First-principles data

We ran PET-MAD-S 1.6+D3(BJ) (machine-learned potential) on Bi1 P4 S4 Sb3 [P1, no. 1] and found that its bulk modulus K is 19 GPa. We ran HISS on anti-CdCl2-type diyttrium carbide and found that its N(E) within ~0.2 eV of EF is 0.372 states/eV per atom and its Fermi-surface average of vF is 1.965 10⁵ m/s. When intermetallic IrAu3 [Pm-3m, no. 221] (with the lattice vectors of IrPd3) is calculated with vdW-DF-cx (remark: doubtful), the N(E) within ~0.2 eV of EF is 0.729 states/eV per atom. When Al4 As1 In2 P5 [P3m1, no. 156] is calculated with PBEsol, the average volume per atom is 22 Å³ per atom. When KNa2AuS2 (potassium sodium gold sulfide) [Pnnm, no. 58] is calculated with PBEsol, the elastic Debye temperature θD is 151.5 K. When cinnabar-type mercury selenide [P3_221, no. 154] (biaxial ε∥ = +3%, (11-20) plane) is calculated with MACE-MPA-0+D3(BJ) (machine-learned potential), the average volume per atom is 27 Å³ per atom. Experiment gives unstrained HgSe (F-43m) a volume of 27.98 Å³/atom (diffraction). We ran PET-OMAD-S (machine-learned potential) on Cu1 Ga1 Hg2 S1 Se3 [P1, no. 1] and found that its average volume per atom is 24 Å³ per atom. We ran PET-OMAD-S (machine-learned potential) on Cs4 F3 I1 [Pm-3m, no. 221] and found that its bulk modulus K is 15 GPa.